{"compound": "AgCuNiSn", "space_group": "R3m, no. 160", "system": "at 10 GPa", "method": "r2SCAN", "relative change in volume ΔV/V0 [%]": -6.747}
{"compound": "CrCoCl₆", "space_group": "R3, no. 146", "method": "LDA", "largest on-site spin moment [μB]": 2.606}
{"compound": "Ba₂TaSnO₆", "space_group": "P4/mmm, no. 123", "method": "SevenNet-l3i5 (machine-learned potential)", "lowest q = 0 optical phonon frequency ν_opt (minus sign if imaginary) [cm-1]": 78.12}
{"compound": "Pb2SbTaO6", "space_group": "Amm2", "method": "PBEsol", "calculated direct gap Eg,dir [eV]": 1.035}
{"compound": "Au₂Ga", "space_group": "I4/mmm, no. 139", "method": "rev-vdW-DF2", "D(E) averaged from about 0.2 eV below to about 0.2 eV above EF [states/eV per atom]": 0.322, "average band velocity magnitude at EF [10⁵ m/s]": 10.03}
{"compound": "CsGeI3", "space_group": "P21/m", "system": "on the lattice of RbGeI3", "expt.": "unstrained CsGeI3 (R3m): band gap 1.6 eV", "method": "HSE06@PBE", "calculated bandgap energy [eV]": 3.04}
{"compound": "GeSiN₂O", "space_group": "P2₁, no. 4", "system": "-3% biaxial strain in the (100) plane", "method": "PBE", "average volume per atom [A^3/atom]": 12.6}
{"compound": "Sr₃O₂S", "space_group": "P3̄m1, no. 164", "method": "WC", "average volume per atom [A^3/atom]": 19.8}
{"compound": "Ge₂Si₃C₃Sn₂", "space_group": "R3m, no. 160", "system": "-2% biaxial strain in the (0001) plane", "method": "LDA", "average volume per atom [A^3/atom]": 15.5}
{"compound": "CdI2", "system": "sheet, +1.5% biaxial strain in its plane", "method": "PBEsol+D3", "energy difference ΔE with respect to the unstrained lattice [meV/atom]": 3.114, "mean normal membrane stress (tension positive) [N/m]": 0.637}
{"compound": "InAuO", "space_group": "Cmme, no. 67", "method": "PBEsol", "ρ_calc [g/cm^3]": 9.198, "avg. NN distance rNN [Å]": 2.118, "length of lattice vector a [Å]": 6.196, "lattice parameter b [Å]": 8.470, "length of lattice vector c [Å]": 4.510, "mean Au-site bond distance (CN = 2) [Å]": 2.012}
{"compound": "InSbSeTe2", "system": "sheet, +0.5% biaxial strain in its plane", "method": "HSEsol", "remark": "doubtful", "electron affinity χ [eV]": 4.85}
{"compound": "ordered Mg₀.₅Zn₀.₅Se", "space_group": "P6₃mc, no. 186", "system": "+3.6% biaxial strain in the (0001) plane, other dimensions held", "method": "PBE", "avg. NN distance rNN [Å]": 2.562, "minimum first-shell distance around Zn [Å]": 2.515, "longest Zn bond length in the first coordination shell [Å]": 2.601}
{"compound": "KHgSb", "space_group": "P6₃/mmc, no. 194", "expt.": "a = 4.78, c = 10.22 Å (powder diffraction)", "method": "PBE", "remark": "doubtful", "length of lattice vector c [Å]": 10.51}
{"compound": "EuRh₃Ge₂", "space_group": "Imma, no. 74", "method": "PBE+U", "length of lattice vector a [Å]": 7.439, "lattice parameter b [Å]": 9.980, "length of lattice vector c [Å]": 5.760}
{"compound": "InBAl₂As₄", "space_group": "Pm, no. 6", "system": "-2.4% uniaxial strain along [100]", "method": "LDA", "hole eff. mass (directional harmonic avg.) [m0]": 0.169, "energy difference ΔE with respect to the unstrained lattice [meV/atom]": 3.444, "stress along the uniaxial loading direction (positive for tension) [GPa]": -2.088}
{"compound": "copper monochloride (CuCl)", "system": "atomically thin sheet", "method": "PBEsol", "formation enthalpy [eV/atom]": -0.40}
{"compound": "CdHgPBr", "space_group": "Pmm2, no. 25", "system": "at 2 GPa", "method": "vdW-DF-cx", "remark": "doubtful", "hole eff. mass (directional harmonic avg.) [m0]": 0.457}
{"compound": "Sn2Si3C5", "space_group": "R3m", "system": "+1% biaxial strain in the (10-10) plane", "method": "PBEsol", "me* [m0]": 0.32}
{"compound": "Pb₂HfSnO₆", "space_group": "Pmm2, no. 25", "system": "+2.4% biaxial strain in the (001) plane", "method": "PBEsol", "length of lattice vector a [Å]": 4.195, "lattice parameter b [Å]": 8.343, "length of lattice vector c [Å]": 4.089, "ρ_calc [g/cm^3]": 9.370, "avg. NN distance rNN [Å]": 2.148, "minimum first-shell distance around O [Å]": 1.985}
{"compound": "SnSiO4", "space_group": "Cmmm", "system": "-1.6% uniaxial strain along [100]", "method": "PBE+D3", "average volume per atom [A^3/atom]": 10.2}
{"compound": "Sr2ZrHfO6", "space_group": "Amm2", "system": "started as Amm2", "method": "PBEsol", "average volume per atom [A^3/atom]": 14.0}
{"compound": "TaWMoP₃", "space_group": "R3, no. 146", "method": "PBEsol", "calculated bandgap energy [eV]": 0.00}
{"compound": "CuAl2-type chromium diantimonide", "space_group": "I4/mcm, no. 140", "system": "spins ferromagnetic", "method": "revTPSS", "remark": "doubtful: it includes the strain energy of another functional's geometry", "formation enthalpy [eV/atom]": 0.05}